{"compound": "Eu3Pt7B2", "space_group": "R-3m", "method": "DFT-r2SCAN", "bulk modulus B_0 [GPa]": 153}
{"compound": "Ba2BiFeS5", "space_group": "Pnma", "method": "r²SCAN+rVV10", "bulk modulus B_0 [GPa]": 36}
{"compound": "Zr2Se", "space_group": "P63/mmc", "method": "DFT-r2SCAN", "bulk modulus B_0 [GPa]": 112}
{"compound": "TiWMn2", "space_group": "Fm-3m", "method": "DFT-r2SCAN", "bulk modulus B_0 [GPa]": 259}
{"compound": "Cu2MgRh4S8", "space_group": "R-3m", "method": "DFT-r2SCAN", "bulk modulus B_0 [GPa]": 115}
{"compound": "pyrite-type PtO2", "method": "DFT-r2SCAN", "bulk modulus B_0 [GPa]": 289, "lab value": "bulk modulus = 314 GPa"}
{"compound": "Sn3(P2O7)2", "space_group": "P-1", "method": "r²SCAN+rVV10", "bulk modulus B_0 [GPa]": 47}
{"compound": "Zr4FeCu3", "space_group": "P4/mmm", "method": "DFT-r2SCAN", "bulk modulus B_0 [GPa]": 123}
{"compound": "ZrRhPtAu", "space_group": "Pmmm", "method": "DFT-r2SCAN", "bulk modulus B_0 [GPa]": 215}
{"compound": "MgMoRu2", "space_group": "P4/mmm", "method": "DFT-r2SCAN", "bulk modulus B_0 [GPa]": 183}
{"compound": "SrNiPdGa2", "space_group": "I-4m2", "method": "DFT-r2SCAN", "bulk modulus B_0 [GPa]": 68}
{"compound": "A15 V3Ni", "method": "DFT-r2SCAN", "bulk modulus B_0 [GPa]": 202}
{"compound": "KNaPtP2", "space_group": "Cmcm", "method": "DFT-r2SCAN", "bulk modulus B_0 [GPa]": 33}
{"compound": "Tb12Os5C15", "space_group": "P-62m", "method": "DFT-r2SCAN", "bulk modulus B_0 [GPa]": 126}
{"compound": "CaNbIr", "space_group": "P4/nmm", "method": "DFT-r2SCAN", "bulk modulus B_0 [GPa]": 88}
{"compound": "CeRh3", "space_group": "Pm-3m", "method": "DFT-r2SCAN", "bulk modulus B_0 [GPa]": 186}